{"compound": "Fe1 Lu4 Mg3", "space_group": "P4/mmm, tetragonal", "method": "HSE", "volume [Å³/atom]": 24.0}
{"compound": "Ba1 Ni1 O5 Yb2", "space_group": "Immm, orthorhombic", "system": "+0.75% [001] uniaxial strain", "method": "HSE", "volume [Å³/atom]": 13.1, "experimental value": "unstrained Ba1 Ni1 O5 Yb2 (Immm): volume 13.11 Å³/atom (diffraction)"}
{"compound": "Ge1 Pd1 Ti1", "space_group": "Pnma, orthorhombic", "system": "at a pressure of 5 GPa", "method": "PET-OMat-S (machine-learned potential)", "volume [Å³/atom]": 15.3, "experimental value": "Ge1 Pd1 Ti1 (P-62m) at ambient pressure: volume 15.52 Å³/atom (293 K, diffraction)"}
{"compound": "Hg4ZnTe5", "space_group": "R-3m", "method": "PET-OMat-S (machine-learned potential)", "volume [Å³/atom]": 28.2}
{"compound": "Sr2Au3Ag4", "space_group": "Fmmm", "system": "+0.75% uniaxial strain along [001]", "method": "r²SCAN", "volume [Å³/atom]": 21.8}
{"compound": "GaIn5As3Sb3", "space_group": "Pmm2", "system": "+2.4% uniaxial strain along [100]", "method": "PET-OMat-S (machine-learned potential)", "volume [Å³/atom]": 32.2}
{"compound": "TaV2Ge2", "space_group": "P4/mbm", "system": "+1% uniaxial strain along [100]", "method": "r²SCAN", "volume [Å³/atom]": 14.8}
{"compound": "Ba4 Bi2 S1", "space_group": "I4/mmm, tetragonal", "system": "at a pressure of 1.5 GPa", "method": "r²SCAN", "volume [Å³/atom]": 42.9}
{"compound": "Au3 Co1 In3 Pd2", "space_group": "P-62m, hexagonal", "system": "at a pressure of 5 GPa", "method": "PET-OMat-S (machine-learned potential)", "volume [Å³/atom]": 17.2}
{"compound": "Al2 S2 Se3", "space_group": "Cm, monoclinic", "system": "+2% [010] uniaxial strain", "method": "r²SCAN", "volume [Å³/atom]": 24.0}
{"compound": "Ag2 Ba1 Se4 Tl1", "space_group": "I-42m, tetragonal", "method": "r²SCAN", "volume [Å³/atom]": 27.8}
{"compound": "Ga4 Se3 Te1", "space_group": "R3m, rhombohedral", "method": "rev-vdW-DF2", "volume [Å³/atom]": 26.4}
{"compound": "Ag1 Au3 Ni8", "space_group": "P-6m2, hexagonal", "method": "EAM (force field)", "volume [Å³/atom]": 13.4}
{"compound": "S1 Sb1 Sc2", "space_group": "R-3m, rhombohedral", "method": "MACE-MPA-0 (machine-learned potential)", "volume [Å³/atom]": 21.3}
{"compound": "As1 B2 P1", "space_group": "P3m1, trigonal", "system": "-1.2% isotropic strain within the (0001) plane", "method": "GFN1-xTB (tight binding)", "volume [Å³/atom]": 12.3}
{"compound": "Cr1 Pb1 Pt6", "space_group": "P4/mmm, tetragonal", "method": "SevenNet-l3i5 (machine-learned potential)", "volume [Å³/atom]": 16.4}
{"compound": "O3 Se1", "space_group": "P-421c, tetragonal", "system": "at a pressure of 2 GPa", "method": "rev-vdW-DF2", "volume [Å³/atom]": 13.8, "experimental value": "O3 Se1 (P-421c) at ambient pressure: volume 15.32 Å³/atom (diffraction)"}
{"compound": "Cu1 Na1 Se1", "space_group": "Cmme, orthorhombic", "method": "MACE-MPA-0 (machine-learned potential)", "remark": "doubtful: it relaxed to a cell whose proportions differ from the given one's by over 8%", "volume [Å³/atom]": 25.4, "experimental value": "Cu1 Na1 Se1 (P4/nmm): volume 19.11 Å³/atom (diffraction)"}
{"compound": "Dy2MnS5", "space_group": "Pbam", "method": "GGA-PBE", "volume [Å³/atom]": 19.1}
{"compound": "Co7 Ir5", "space_group": "P3m1, trigonal", "method": "GGA-PBEsol", "remark": "not the ground state", "volume [Å³/atom]": 12.2}
{"compound": "Ir1 Ru3", "space_group": "C2/m, monoclinic", "method": "SevenNet-0 (machine-learned potential)", "volume [Å³/atom]": 14.1}
{"compound": "Cd6SSe3Te2", "space_group": "P3m1", "method": "PET-OMAD-S (machine-learned potential)", "volume [Å³/atom]": 23.4}
{"compound": "Fe1 Ga1 Mn1 Mo1", "space_group": "P-43m, cubic", "method": "MACE-MPA-0 (machine-learned potential)", "volume [Å³/atom]": 13.1}
{"compound": "Br2 Cl4 Hf1 Rb2", "space_group": "C2/m, monoclinic", "method": "GGA-PBEsol", "volume [Å³/atom]": 30.2}
{"compound": "Ca2TiO4", "space_group": "I4/mmm", "method": "r²SCAN", "volume [Å³/atom]": 12.5}
{"compound": "Ag1 Cu2 Ru1", "space_group": "P2/m, monoclinic", "system": "+2.4% isotropic strain within the (001) plane", "method": "OFR2", "volume [Å³/atom]": 13.8}
{"compound": "La1 O4 Pt1", "space_group": "P-1, triclinic", "method": "GGA-PBEsol", "volume [Å³/atom]": 14.1}
{"compound": "Ge1 Hf1 Si1 Ti1", "space_group": "P21/m, monoclinic", "system": "+2.4% isotropic strain within the (001) plane", "method": "r²SCAN", "volume [Å³/atom]": 16.9}
{"compound": "I6 Pb1 Pd1", "space_group": "R-3m, rhombohedral", "system": "-0.75% isotropic strain within the (0001) plane", "method": "r²SCAN", "volume [Å³/atom]": 42.2}
{"compound": "Ag2 Co4 Mo1 Ti1", "space_group": "P-4m2, tetragonal", "method": "GGA-PBEsol", "volume [Å³/atom]": 12.7}
{"compound": "Ac1 Bi2 Li3", "space_group": "P-3m1, trigonal", "method": "SevenNet-l3i5 (machine-learned potential)", "volume [Å³/atom]": 26.5}
{"compound": "Co1 Ni1 Ru1 Si6", "space_group": "P3m1, trigonal", "method": "r²SCAN", "volume [Å³/atom]": 13.4}